DFT results

Calculations on RbNaRhF6 (No. 149) with PBEsol (remark: without LO-TO splitting) yield a highest zone-center phonon frequency of 577 cm⁻¹.
Calculations on Mg4Zn3O7 (No. 166) (-2% biaxial strain in the (0001) plane) with LDA yield a calculated smallest direct gap of 2.377 eV.
With HSE06, we obtain for LaCu2Ga (P63/mmc) a calculated band gap of 0.00 eV.
With PBEsol, we obtain for In4Al3P6Sb (R3m) (on the lattice of In4Ga3P6Sb) an elastic Debye temperature of 331.6 K.
With PBEsol, we obtain for Au5ScS4 (P-1) (on the lattice of Au5AsS4) a density of states within about 0.2 eV of the Fermi level of 0.147 states/eV per atom.
Calculations on Fe4NiGa2 (R-3m) with PBEsol+SOC yield a net magnetic moment of 1.19 μB per atom.
With PET-OMAD-S (machine-learned potential), we obtain for InPbSb (P63mc) (+1.5% biaxial strain in the (0001) plane) a volume of 30.9 Å³ per atom.
Calculations on SrMoF6 (No. 12) with BLYP (remark: doubtful: it includes the strain energy of another functional's geometry) yield a formation energy of -3.17 eV per atom.
Calculations on TiMo3Si8 (Pm) with PBEsol yield a formation energy of -0.53 eV per atom.
Calculations on La2Mo2Al2C (No. 12) with r2SCAN yield a mean distance from the Mo site to its first shell of neighbours of 2.084 Å.
Measurements on NiWO4 (P2/c) at ambient pressure find a volume of 10.65 Å³/atom (diffraction). With r2SCAN, we obtain for NiWO4 (No. 13) (at 8 GPa) a volume of 10.2 Å³ per atom.
With PBEsol+SOC, we obtain for CrSeSO8 (Cm) a largest spin moment on one atom of 2.073 μB and a largest orbital moment on one atom, in size of 0.023 μB.
Calculations on Ti3VS6Se2 (P3m1) with LDA yield a net magnetic moment of 0.06 μB per atom.
With r2SCAN+D3(BJ)-ATM, we obtain for C6Cl6 (P21/c) (-0.5% biaxial strain in the (100) plane) a volume of 18.4 Å³ per atom.
With MACE-MPA-0 (machine-learned potential), we obtain for Co5Pt2PdNi2 (No. 123) a formation energy of 0.01 eV per atom.
With PBEsol, we obtain for Sc2IrRuCo4C2 (I4/mmm) a volume of 11.6 Å³ per atom.